Calculations on a NaBeAs(11-20) slab (space group No. 194) (7.6 Å film) with GGA-PBEsol yield a computed min. direct gap of 1.599 eV. Calculations on CuPt-ordered AlGaAs2 (space group R3m) with HSE06@PBE yield a computed min. direct gap of 1.559 eV. Calculations on a BiCuSeO(100) slab (space group No. 129) (3.9 Å film) with HSE yield a computed min. direct gap of 1.413 eV. With GGA-PBE, we obtain for the (010) surface of MgZnO2 (space group C2/m) (7.6 Å film) a computed min. direct gap of 0.857 eV. Measurements on MgZnO2 (alloy, P63mc) find a band gap of 4.5 eV (film). With PBE0@PBE, we obtain for the (010) surface of GaBAl2As2Sb2 (space group Cm) (10.0 Å film) a computed min. direct gap of 2.072 eV. With rev-vdW-DF2, we obtain for a sheet of ScVAs2Br2 (space group Pm) (1 layer) a computed min. direct gap of 0.690 eV. Calculations on PbSbAsO6 (space group No. 149) with r²SCAN yield a computed min. direct gap of 2.833 eV. With r²SCAN, we obtain for In2AlP2As (space group No. 44) a computed min. direct gap of 1.357 eV.